Formula  Space group  Functional  Result  observed
GaSe  P-6m2  r²SCAN+rVV10 shifted to the HSE06 gap  static refractive index n(0) 2.68; high-frequency dielectric constant ε_∞ 7.16; refractive index n (λ = 589 nm) 2.90; Δn (long-wavelength limit) 0.051; birefringence (λ = 589 nm) 0.030; photon energy at which the direct absorption coefficient reaches 1 μm⁻¹ 2.10 eV  refractive index 2.993 (at 630 nm, in the basal plane, quoted from Abdullaev 1975), electronic permittivity 6.71 (ε, single crystal, in the basal plane, 298 K, reflectance and transmittance), size of the birefringence 0.34 (hexagonal, P-6m2, approximate)
MgTi6S12  C2/m, monoclinic  r²SCAN  mean Bader effective charge Q_B of Mg 1.71 e; mean Bader effective charge Q_B of Ti 1.82 e; mean Bader effective charge Q_B of S -1.05 e  -
La4As2O3S6  Iba2, orthorhombic  r²SCAN  Pugh's ductility index (B/G) 1.93; longitudinal sound velocity 4.14 km/s; transverse elastic wave velocity v_t 2.29 km/s; mean acoustic wave velocity 2.55 km/s; characteristic Debye temperature Θ 268 K; minimum lattice contribution to the thermal conductivity 0.60 W m⁻¹ K⁻¹  -
ZnMnTi(PO4)3  Cc, monoclinic  r²SCAN+U  distance between the nearest phosphorus and oxygen atoms 1.49 angstrom; distance between the nearest titanium and oxygen atoms 1.86 angstrom; distance between the nearest manganese and oxygen atoms 1.87 angstrom; distance between the nearest zinc and oxygen atoms 2.04 angstrom  -